DFT-LDA run on SnBaO2 (space group P4mm) finished: elastic constant C33 = 62.67 GPa, elastic constant C44 = 45.06 GPa
revPBE+D3 run on chalcopyrite MgSiAs2 (space group I-42d) finished: elastic constant C33 = 67.29 GPa, elastic constant C44 = 45.14 GPa, Poisson's ratio (Hill average) = 0.321, longitudinal speed of sound in a polycrystal = 5.221 km/s, transverse speed of sound in a polycrystal = 2.682 km/s, elastic Debye temperature = 312.1 K
DFT (PBE) run on LiO4I (space group I4_1/a) finished: elastic constant C33 = 6.88 GPa, elastic constant C44 = 11.19 GPa, Poisson's ratio (Hill average) = 0.224, longitudinal speed of sound in a polycrystal = 2.733 km/s, transverse speed of sound in a polycrystal = 1.630 km/s, elastic Debye temperature = 218.1 K
DFT (PBE) run on rhombohedral LaOF finished: elastic constant C33 = 156.3 GPa, elastic constant C44 = 53.58 GPa, Poisson's ratio (Hill average) = 0.299, longitudinal speed of sound in a polycrystal = 5.378 km/s, transverse speed of sound in a polycrystal = 2.878 km/s, elastic Debye temperature = 378.6 K
vdW-DF-C09 run on HfSeS (space group P-3m1) finished: elastic constant C33 = 50.63 GPa, elastic constant C44 = 15.99 GPa, Poisson's ratio (Hill average) = 0.210
DFT (PBE) run on Al3Ti (space group I4/mmm), keeping the ZrAl3 lattice finished: elastic constant C33 = 145.1 GPa, elastic constant C44 = 57.87 GPa, Poisson's ratio (Hill average) = 0.153, longitudinal speed of sound in a polycrystal = 7.027 km/s, transverse speed of sound in a polycrystal = 4.496 km/s, elastic Debye temperature = 566.8 K
r2SCAN meta-GGA run on InSc2YAs4 (space group I4/mmm) finished: elastic constant C33 = 155.9 GPa, elastic constant C44 = 40.63 GPa, Poisson's ratio (Hill average) = 0.260, longitudinal speed of sound in a polycrystal = 5.178 km/s, transverse speed of sound in a polycrystal = 2.949 km/s, elastic Debye temperature = 345.7 K
PBE+D3(BJ) run on gamma-InSe (space group R3m) finished: elastic constant C33 = 34.58 GPa, elastic constant C44 = 10.48 GPa, Poisson's ratio (Hill average) = 0.267; vs experiment: C33 36 GPa
r2SCAN meta-GGA run on HgCdTe2 (space group P3m1) finished: elastic constant C33 = 70.87 GPa, elastic constant C44 = 11.30 GPa, Poisson's ratio (Hill average) = 0.347, longitudinal speed of sound in a polycrystal = 2.959 km/s, transverse speed of sound in a polycrystal = 1.433 km/s, elastic Debye temperature = 146.1 K
DFT (PBE) run on wurtzite ZnSe finished: elastic constant C33 = 111.8 GPa, elastic constant C44 = 22.61 GPa
DFT-LDA run on Al2GaInP4 (space group P3m1) finished: elastic constant C33 = 175.1 GPa, elastic constant C44 = 34.48 GPa
r2SCAN meta-GGA run on ScInAl2N4 (space group P4/mmm) finished: elastic constant C33 = 370.2 GPa, elastic constant C44 = 202.2 GPa, Poisson's ratio (Hill average) = 0.215, longitudinal speed of sound in a polycrystal = 9.020 km/s, transverse speed of sound in a polycrystal = 5.432 km/s, elastic Debye temperature = 820.0 K
DFT (PBEsol) run on BaPbSn2O6 (space group P4/mmm) finished: elastic constant C33 = 287.6 GPa, elastic constant C44 = 84.64 GPa, Poisson's ratio (Hill average) = 0.259, longitudinal speed of sound in a polycrystal = 5.824 km/s, transverse speed of sound in a polycrystal = 3.322 km/s, elastic Debye temperature = 457.8 K
DFT (PBE) run on HgCd4Se5 (space group I-4) finished: elastic constant C33 = 56.27 GPa, elastic constant C44 = 19.94 GPa
DFT (PBE) run on GaInS2 (space group P4/mmm) finished: elastic constant C33 = 114.3 GPa, elastic constant C44 = 22.32 GPa, Poisson's ratio (Hill average) = 0.328, longitudinal speed of sound in a polycrystal = 4.325 km/s, transverse speed of sound in a polycrystal = 2.189 km/s, elastic Debye temperature = 265.3 K
DFT (PBEsol) run on anti-Ruddlesden–Popper Ba4As2O (space group I4/mmm) finished: elastic constant C33 = 77.46 GPa, elastic constant C44 = 17.25 GPa